DFT results

## GeSb2Se4, sheet, -1% uniaxial strain in its plane, at right angles to a shortest lattice vector
DFT (LDA) results
remark: doubtful
ionization energy: 4.8 eV

## IrNiAs (space group P4/nmm)
PET-OMat-S (machine-learned potential) results
energy of formation: -0.1 eV/atom

## cubic barium zirconium oxide (space group Pm-3m), (110) biaxial strain, ε = +0.8%
DFT-PBE results
energy relative to the unstrained cell: 1.568 meV/atom
mean in-plane stress, positive in tension: 2.307 GPa

## K2NiF4-type Sr2HfO4
SCAN results
volume: 15 Å³/atom

## cubic SrTiO3 (space group Pm-3m), +4.5% biaxial strain in the (001) plane
PET-OMAD-S (machine-learned potential) results
volume: 13 Å³/atom
experiment: unstrained SrTiO3 (Pm-3m): volume = 11.91 Å³/atom (diffraction)

## demicheleite-(I) (bismuth thioiodide) (space group Pnma), ε_[100] = -1.5%, uniaxial
r2SCAN+rVV10 results
hole mass (harmonic mean over directions): 1.374 m_e
energy relative to the unstrained cell: 0.764 meV/atom
uniaxial stress, positive in tension: -0.480 GPa

## Cd2PI (space group R3m), -1.5% biaxial strain in the (0001) plane
PBE0 results
calculated band gap: 1.4 eV

## Ba2ZrRuO6 (space group Fm-3m), (001) biaxial strain, ε = -2%
DFT-PBE results
net moment: 0.2 μB/atom